Within DFT (r2SCAN), BaSeO4 (I41/a) is found to have a phonon cut-off frequency ν_max of 926 cm⁻¹, a frequency of the uppermost LO branch as q → 0 of 926 cm⁻¹, an arithmetic mean of the phonon frequencies of 356 cm⁻¹, a Debye temperature from the mean phonon frequency of 682 K, a width of the widest forbidden frequency range between phonon bands of 399 cm⁻¹ and a zero-point energy (ZPE) of 66.2 meV/atom.

In3AsS3 (Cm) was studied in r²SCAN+rVV10, where its phonon cut-off frequency ν_max equals 367 cm⁻¹, its frequency of the uppermost LO branch as q → 0 equals 366 cm⁻¹, its arithmetic mean of the phonon frequencies equals 177 cm⁻¹, its Debye temperature from the mean phonon frequency equals 340 K, its width of the widest forbidden frequency range between phonon bands equals 36 cm⁻¹ and its zero-point energy (ZPE) equals 32.9 meV/atom.

cubic CuPd7 (Fm-3m, #225) was studied in DFT (r2SCAN), where its phonon cut-off frequency ν_max equals 239 cm⁻¹, its arithmetic mean of the phonon frequencies equals 145 cm⁻¹, its Debye temperature from the mean phonon frequency equals 277 K, its width of the widest forbidden frequency range between phonon bands equals 0 cm⁻¹, its zero-point energy (ZPE) equals 26.9 meV/atom and its specific isochoric heat capacity cv at T = 298 K equals 0.236 kJ/(kg K).

Within r²SCAN+rVV10, rhombohedral ordered Sr0.5Ca0.5Se (R-3m, #166) is found to have a phonon cut-off frequency ν_max of 255 cm⁻¹, a frequency of the uppermost LO branch as q → 0 of 255 cm⁻¹, an arithmetic mean of the phonon frequencies of 137 cm⁻¹, a Debye temperature from the mean phonon frequency of 262 K, a width of the widest forbidden frequency range between phonon bands of 0 cm⁻¹ and a zero-point energy (ZPE) of 25.4 meV/atom.

WC-type MoP was studied in DFT (r2SCAN), where its phonon cut-off frequency ν_max equals 443 cm⁻¹, its arithmetic mean of the phonon frequencies equals 289 cm⁻¹, its Debye temperature from the mean phonon frequency equals 555 K, its width of the widest forbidden frequency range between phonon bands equals 21 cm⁻¹, its zero-point energy (ZPE) equals 53.8 meV/atom and its specific isochoric heat capacity cv at T = 298 K equals 0.331 kJ/(kg K). Experiment gives it a Debye temperature of 573 K (hexagonal WC-type, single crystal, calorimetric, specific heat).

orthorhombic In4PdSr (Cmcm, #63) was studied in DFT (r2SCAN), where its phonon cut-off frequency ν_max equals 182 cm⁻¹, its arithmetic mean of the phonon frequencies equals 99 cm⁻¹, its Debye temperature from the mean phonon frequency equals 191 K, its width of the widest forbidden frequency range between phonon bands equals 0 cm⁻¹, its zero-point energy (ZPE) equals 18.5 meV/atom and its specific isochoric heat capacity cv at T = 298 K equals 0.224 kJ/(kg K).

Within DFT (r2SCAN), monoclinic Ba2PdP2O8 (C2/m, #12) is found to have a phonon cut-off frequency ν_max of 1161 cm⁻¹, a frequency of the uppermost LO branch as q → 0 of 1159 cm⁻¹, an arithmetic mean of the phonon frequencies of 431 cm⁻¹, a Debye temperature from the mean phonon frequency of 827 K, a width of the widest forbidden frequency range between phonon bands of 249 cm⁻¹ and a zero-point energy (ZPE) of 80.1 meV/atom.

Within DFT (r2SCAN), cubic Sn4Cu3O12 (Im-3, #204) (remark: has imaginary modes; may be too low, without LO-TO splitting) is found to have a phonon cut-off frequency ν_max of 696 cm⁻¹.